tetragonal perovskite O3PbTi | PET-OMat-S (machine-learned potential) (remark: doubtful: it relaxed to a cell whose proportions differ from the given one's by over 8%) | atomic volume 14.0 Å³ per atom [lab value: volume 12.66 Å³/atom (90 K, diffraction)]
B2NP [R3m], +0.75% biaxial strain in the (0001) plane | GFN1-xTB (tight binding) | atomic volume 9.1 Å³ per atom
AlCo [P213] | EAM (force field) | atomic volume 14.0 Å³ per atom
half-Heusler HfNiSn, -4.5% axial strain in the [111] direction | PET-MAD-S 1.6 (machine-learned potential) | atomic volume 18.2 Å³ per atom [lab value: unstrained HfNiSn (F-43m): volume 18.77 Å³/atom (diffraction)]
NiCo2Si6 [P-3m1] | r²SCAN | atomic volume 12.6 Å³ per atom
InN5Sc4 [I4/mmm], biaxially strained by +0.75% in the (001) plane | SevenNet-l3i5+D3(BJ) (machine-learned potential) | atomic volume 11.7 Å³ per atom
MgGa2O4 [R3m] | GFN1-xTB (tight binding) | atomic volume 10.8 Å³ per atom
beta-tridymite O2Si | GGA-PBE | atomic volume 17.3 Å³ per atom [lab value: volume 15.23 Å³/atom (diffraction)]